Simulation summary

Within r2SCAN, Sr2NiPt in Amm2 is found to have a volume of 27 Å³ per atom.
Within r²SCAN+rVV10, TeS2 (tellurium disulfide) in Pbcn is found to have a volume of 29 Å³ per atom.
Sc3CoB7 in Cmcm was studied in r2SCAN, where its volume equals 10 Å³ per atom.
Within r²SCAN+rVV10, Y8SiTe3S3 in R-3m is found to have a volume of 26 Å³ per atom.
Within r²SCAN+rVV10, CdC4N2H4Cl2 in C2/m is found to have a volume of 13 Å³ per atom. As measured, it has a volume of 12.78 Å³/atom (295 K, diffraction).
Fe3CuSb8 in P2/m was studied in r2SCAN, where its volume equals 21 Å³ per atom.
YSc3Cu2 in Pmc21 was studied in r2SCAN, where its volume equals 21 Å³ per atom.
Within r²SCAN+U, 4H-BaCrO3 is found to have a volume of 13 Å³ per atom.
FeBrO2 in P2/c was studied in r²SCAN+U, where its volume equals 13 Å³ per atom.
Within r²SCAN+U+rVV10, K2AgVCl6 in I4/m is found to have a volume of 25 Å³ per atom.
C2H7N7O3 in Fdd2 was studied in r²SCAN+rVV10, where its volume equals 10 Å³ per atom. As measured, it has a volume of 10.28 Å³/atom (293 K, diffraction).
BaRh3Ga2 in P6/mmm was studied in r2SCAN, where its volume equals 18 Å³ per atom.
TaNbCAs in P63mc was studied in r2SCAN, where its volume equals 14 Å³ per atom.
K3ReH6 in Fm-3m was studied in r2SCAN, where its volume equals 16 Å³ per atom.
Y2IrPd3Ge4 in P4mm was studied in r2SCAN, where its volume equals 18 Å³ per atom.
Within r2SCAN, Y4TiCo5 in P4/mmm is found to have a volume of 18 Å³ per atom.